According to PET-OMat-S (machine-learned potential), cubic Au1 In1 Sn1 (F-43m, No. 216) has a volume per atom of 26 Å³ per atom.
At the BLYP level, trigonal Al1 B1 Ga2 Sb4 (P3m1, No. 156) shows a volume per atom of 29 Å³ per atom.
According to MACE-MPA-0 (machine-learned potential), CdGa2PbAs4 (I-42m) has a volume per atom of 27 Å³ per atom.
At the MACE-MPA-0 (machine-learned potential) level, triclinic ordered Si0.75Ge0.25O2 (P1, No. 1) shows a volume per atom of 16 Å³ per atom.
According to PBEsol, hexagonal Ag1 As1 La1 (P-6m2, No. 187) has a volume per atom of 23 Å³ per atom.
According to r2SCAN+D3(BJ), monoclinic Ca1 Ga1 H5 (P21, No. 4) has a volume per atom of 10 Å³ per atom.
At the HSE06 level, orthorhombic As1 V1 Zr1 (Fmmm, No. 69) shows a volume per atom of 16 Å³ per atom.
According to PBEsol, BC8 Si (pressure: 2 GPa) has a volume per atom of 18 Å³ per atom. In experiments on Si (Ia-3) at ambient pressure, the volume is 18.26 Å³/atom (diffraction).
According to r2SCAN, La4Si3GeO14 (Pm) has a volume per atom of 15 Å³ per atom.
At the BEEF-vdW level, trigonal Ca2 Ga2 S5 (P-3m1, No. 164) shows a volume per atom of 24 Å³ per atom.
At the PET-OMat-S (machine-learned potential) level, Ag5Pt (Pmmm) shows a volume per atom of 17 Å³ per atom.
According to PET-OMAD-S (machine-learned potential), cubic Pd1 Sn1 Ti6 (Pm-3, No. 200) has a volume per atom of 16 Å³ per atom.
According to PET-OMAD-S (machine-learned potential), Al3InTe4 (Pm-3m) has a volume per atom of 25 Å³ per atom.
At the r2SCAN+D3(BJ)-ATM level, K2NaLiZn2Te4 (C222) shows a volume per atom of 29 Å³ per atom.
At the PBEsol level, defect chalcopyrite ZnAl2Te4 shows a volume per atom of 30 Å³ per atom.
At the LDA level, hexagonal Cd1 P1 Rb1 (P-6m2, No. 187) shows a volume per atom of 28 Å³ per atom.